Task: estimate the EAM (force field) result for Co3Pd in C2/m.
Answer: Hill-averaged shear modulus G_H 56.43 GPa, aggregate Young's modulus Y (VRH) 152.9 GPa, ν (Hill average) 0.354, polycrystalline longitudinal elastic wave velocity v_l 5.111 km s⁻¹, transverse acoustic velocity v_T in polycrystalline form 2.427 km s⁻¹ and elastic Debye temperature θ_D 352.4 K

Task: estimate the MACE-MPA-0 (machine-learned potential) result for Pd₃Ni₃Mn₂N₂ in #99.
Answer: Hill-averaged shear modulus G_H 52.13 GPa, aggregate Young's modulus Y (VRH) 141.0 GPa, elastic tensor component C11 268.6 GPa, elastic tensor component C12 107.7 GPa, elastic tensor component C13 115.7 GPa and elastic tensor component C33 219.9 GPa

Q: What does PET-OMat-S (machine-learned potential) give for NbWSi in #189?
A: The Hill-averaged shear modulus G_H is 110.2 GPa, the aggregate Young's modulus Y (VRH) is 283.6 GPa, the elastic tensor component C11 is 374.9 GPa, the elastic tensor component C12 is 157.0 GPa, the elastic tensor component C13 is 160.5 GPa and the elastic tensor component C33 is 301.3 GPa.

Task: estimate the PBEsol result for theta-Al2O3 in C2/m.
Answer: Hill-averaged shear modulus G_H 101.9 GPa, aggregate Young's modulus Y (VRH) 259.8 GPa, ν (Hill average) 0.275, polycrystalline longitudinal elastic wave velocity v_l 9.580 km s⁻¹ and transverse acoustic velocity v_T in polycrystalline form 5.334 km s⁻¹
In experiments on Al2O3 (R-3c), the Poisson's ratio is 0.22 (ceramic, sintered) and the longitudinal speed of sound is 10.85 km/s (Voigt-Reuss-Hill average of measured elastic constants). In experiments on Al2O3 (phase not stated), the shear modulus is 148.14 GPa and the transverse speed of sound is 6.4 km/s. In experiments on Al2O3 (α (corundum), R-3c), the Young's modulus is 386 GPa (ceramic, 99.9% pure).

Q: What does PET-MAD-S 1.6 (machine-learned potential) give for YPdIn in #216?
A: The Hill-averaged shear modulus G_H is 17.31 GPa, the aggregate Young's modulus Y (VRH) is 48.27 GPa, the elastic tensor component C11 is 120.1 GPa, the elastic tensor component C12 is 53.83 GPa, the elastic tensor component C44 is 10.86 GPa and the ν (Hill average) is 0.394.

Task: estimate the EAM (force field) result for CoAg in #187.
Answer: Hill-averaged shear modulus G_H 45.85 GPa, aggregate Young's modulus Y (VRH) 124.3 GPa, elastic tensor component C11 226.0 GPa, elastic tensor component C12 130.1 GPa, elastic tensor component C13 95.93 GPa and elastic tensor component C33 202.2 GPa

Q: What does PET-OMAD-S+D3(BJ) (machine-learned potential) give for InTe in P63/mmc?
A: The Hill-averaged shear modulus G_H is 14.01 GPa, the aggregate Young's modulus Y (VRH) is 36.26 GPa, the elastic tensor component C11 is 51.10 GPa, the elastic tensor component C12 is 20.96 GPa, the elastic tensor component C13 is 16.47 GPa and the elastic tensor component C33 is 54.12 GPa.

Q: What does SevenNet-l3i5 (machine-learned potential) give for ordered HgSe₀.₅Te₀.₅ in #3?
A: The Hill-averaged shear modulus G_H is 5.65 GPa and the aggregate Young's modulus Y (VRH) is 13.81 GPa.